B3InP2Sb2 (R3m) / HSE03 / calculated band gap Eg 0.51 eV
cubic perovskite BZO / DFT-PBE / lattice constant a 4.236 Å / D_calc 6.042 g/cm³ / mean nearest-neighbor separation 2.293 Å / average bond length from Zr to its 6 closest atoms 2.118 Å; vs measured: a = 4.19 Å, density 6.26 g/cm³ (pycnometry)
NiAs-type AuSn / DFT (r2SCAN) / average DOS within approximately ±0.2 eV of the Fermi level 0.315 states/eV per atom / mean magnitude of the group velocity on the Fermi surface 11.84 10⁵ m/s
AgCuS (Cmcm) / DFT-PBE / lattice constant a 3.972 Å / lattice constant b 6.840 Å / lattice constant c 8.467 Å; vs measured: a = 4.06, b = 6.66, c = 7.99 Å (diffraction, on the paper's own axes)
MoS2Se2Ti (P3m1), neutral S_{Se} (next to 3 Ti), periodic cell with 24 atoms / DFT (r2SCAN) (remark: doubtful) / average DOS within approximately ±0.4 eV of the Fermi level 0.198 states/eV per atom
MoTe4W (Pmma), ultrathin sheet, 2L / revTPSS / E_vac − E_CBM 3.80 eV
AlGaO3 (R-3) / rSCAN (remark: doubtful: it includes the strain energy of another functional's geometry) / formation enthalpy -2.68 eV atom⁻¹
Mg3ZnO4 (R-3m), neutral Mg-on-Zn antisite, 32-atom cell, from the pure elements / DFT-PBE / formation energy E_f -2.88 eV
α-cesium chloride, neutral V_{Cs}, 32-atom cell, Cl-rich growth conditions / DFT-PBE (remark: doubtful: it includes the strain energy of another functional's geometry) / formation energy E_f 0.40 eV
carbon dioxide (P3_221), (0001) facet, 6.1-Å-thick slab / DFT-PBEsol / mean nearest-neighbor separation 1.319 Å / extent of the slab's atomic coordinates along the surface normal 6.080 Å / shortest interatomic distance 1.189 Å
CeMg2Si2-type As2BaPd2 / DFT (r2SCAN) / average DOS within approximately ±0.4 eV of the Fermi level 0.483 states/eV per atom
As2GaIn3N2 (P-4m2), Sn_{As} (site 2 of 3), 25% Sn-doped / DFT-PBEsol / lattice constant a 3.765 Å / lattice constant c 23.13 Å / doped-site bond distance d_avg, averaged over the 4 nearest neighbours 2.699 Å / relative variation of the volume per atom 3.095 %
Na2ClBr (R-3m) / HSE06@PBE / calculated direct gap Eg,dir 5.691 eV
Al3As6Ga2In (Pm), Si_{Ga} (site 1 of 2), substitution level 1/4 / DFT-PBEsol / lattice constant a 7.061 Å / lattice constant b 4.075 Å / lattice constant c 9.918 Å / doped-site bond distance d_avg, averaged over the 4 nearest neighbours 2.436 Å / relative variation of the volume per atom 0.037 %
stannic oxide (P3_221), neutral V_{O}, 27-atom cell, Sn-rich growth conditions / DFT (r2SCAN) / formation energy E_f 0.17 eV
B4MgSc (Immm) / DFT-PBE / B0 170 GPa
Al4As3O16P (I-4) / DFT-PBEsol / V/N 16.3 Å³ per atom
AgF2Li (R-3m), (10-10) facet, 4.3-Å-thick slab / revPBE+D3(BJ) / E_vac − E_CBM 4.05 eV
CoNiSi3V (R3m) / DFT-PBEsol (remark: doubtful) / conduction-band effective mass 3.12 m_0
BeCTeTi (R3m), neutral V_{Be}, 28-atom simulation cell, with respect to the elemental phases / PET-OMAD-S (machine-learned potential) / formation energy E_f 0.27 eV
Al5GaN6 (Cm), neutral V_{Al} (site 2 of 5), 36-atom simulation cell, with respect to the elemental phases / PET-OMat-S (machine-learned potential) / formation energy E_f 9.37 eV
Al2Mg (P-3m1) / rSCAN / average DOS within approximately ±0.2 eV of the Fermi level 0.335 states/eV per atom / mean magnitude of the group velocity on the Fermi surface 12.26 10⁵ m/s
Ge2SeTe (P2_1/m), ultrathin sheet, 1 layer thick / rev-vdW-DF2 / ionisation energy 4.48 eV
B2Ta3 (P4/mbm), (100) facet, 6.2-Å-thick slab / DFT-PBE / mean nearest-neighbor separation 2.141 Å / extent of the slab's atomic coordinates along the surface normal 4.952 Å / shortest interatomic distance 1.781 Å